DFT results

tetragonal cobalt nickel silicide (CoNiSi₄) (space group No. 123) by MACE-MPA-0 (machine-learned potential) => V/N 13.1 Å3/atom
Ba2PCl (space group R-3m), -1.6% uniaxial strain along [11-20] by DFT-PBEsol => V/N 33.7 Å3/atom; vs measured: unstrained Ba2PCl (R-3m): volume = 35.15 Å³/atom (diffraction)
trigonal ordered W₀.₂₅Mo₀.₇₅SSe (space group No. 156), +1% biaxial strain parallel to (0001) by MACE-MPA-0+D3(BJ) (machine-learned potential) => V/N 19.3 Å3/atom
LaSc2BiO6 (space group R32) by DFT-PBE => V/N 13.5 Å3/atom
hexagonal ordered LaTa₀.₅Nb₀.₅N₂ (space group No. 187) by PET-OMat-S (machine-learned potential) => V/N 13.6 Å3/atom
hexagonal AlBAs₂ (space group No. 187) by DFT (LDA) => V/N 22.3 Å3/atom
rhombohedral strontium zirconate (space group No. 160) by WC => V/N 14.2 Å3/atom; vs measured: SrZrO3 (Pnma): volume = 13.79 Å³/atom (diffraction)
MnP-type palladium monosilicide by PET-OMAD-S (machine-learned potential) => V/N 14.5 Å3/atom; vs measured: volume = 14.51 Å³/atom (diffraction)
trigonal hafnium ditelluride (space group No. 164) by PBE+D3(BJ) => V/N 28.6 Å3/atom
cubic antiperovskite Cu₃PdN by SevenNet-l3i5 (machine-learned potential) => V/N 11.7 Å3/atom
CaGe2 (space group P63mc), +1% biaxial strain in the (0001) plane by DFT-PBE => V/N 24.5 Å3/atom
trigonal InBNSb (space group No. 156), +1.2% biaxial strain parallel to (0001) by PET-MAD-S 1.6 (machine-learned potential) => V/N 17.7 Å3/atom
MgB2ZrO6 (space group R-3) by DFT-PBE => V/N 10.3 Å3/atom
orthorhombic Si₇C (space group No. 38) by DFT-PBE => V/N 17.7 Å3/atom
hexagonal hafnium tungsten nitride (HfWN₂) (space group No. 187) by PET-OMat-S (machine-learned potential) => V/N 11.1 Å3/atom
cubic ordered Sc₀.₂₅In₀.₇₅N (space group No. 221), -4.5% biaxial strain parallel to (001) by DFT-PBE => V/N 12.3 Å3/atom
orthorhombic alumina (space group No. 36) by DFT-PBEsol => V/N 13.3 Å3/atom; vs measured: Al2O3 (R-3c): volume = 8.47 Å³/atom (diffraction)
orthorhombic Cs₂PbSnBr₅Cl (space group No. 38) by PBE+D3 => V/N 39.2 Å3/atom
tetragonal indium gold oxide (InAuO) (space group No. 123) by DFT (LDA) => V/N 16.7 Å3/atom
Co3PdSi4 (space group R3), +0.5% uniaxial strain along [0001] by SevenNet-l3i5 (machine-learned potential) => V/N 11.8 Å3/atom
Pb2TiSnO6 (space group I4mm), +2% uniaxial strain along [100] by DFT-PBEsol => V/N 13.0 Å3/atom
orthorhombic Al₄N₃P (space group No. 38) by vdW-DF-cx => V/N 12.8 Å3/atom
rutile ruthenium dioxide, -1.2% biaxial strain parallel to (001) by MACE-MPA-0 (machine-learned potential) => V/N 10.8 Å3/atom; vs measured: unstrained RuO2 (P42/mnm): volume = 10.46 Å³/atom (diffraction)
tetragonal titanium iron tin carbide (Ti₂Fe₄SnC) (space group No. 123), under 5 GPa by DFT (LDA) => V/N 10.9 Å3/atom
monoclinic FeTeS (space group No. 14), +1% uniaxial strain parallel to [010] by PET-OMAD-S (machine-learned potential) => V/N 16.8 Å3/atom
Lu3Sm2Fe19B6 (space group P6/mmm) by DFT-PBE => V/N 12.5 Å3/atom
orthorhombic ordered Si₀.₅Ge₀.₅ (space group No. 53) by Tersoff (force field) => V/N 21.3 Å3/atom
fluorite TiO2 (space group Fm-3m) by MACE-MPA-0 (machine-learned potential) => V/N 9.4 Å3/atom; vs measured: TiO2 (P42/mnm): volume = 10.41 Å³/atom (diffraction)
trigonal ordered Hg₀.₅Cd₀.₅S₀.₇₅Se₀.₂₅ (space group No. 156) by SevenNet-0 (machine-learned potential) => V/N 27.6 Å3/atom
monoclinic trititanium pentoxide (space group No. 12), +0.5% biaxial strain parallel to (100) by PET-OMat-S (machine-learned potential) => V/N 11.1 Å3/atom; vs measured: unstrained Ti3O5 (C2/m): volume = 10.93 Å³/atom (diffraction)
CdZn3S2Te2 (space group P-4m2), -0.8% biaxial strain in the (001) plane by DFT-PBE => V/N 25.8 Å3/atom
TiAlO3 (space group R3c) by DFT (LDA) => V/N 9.2 Å3/atom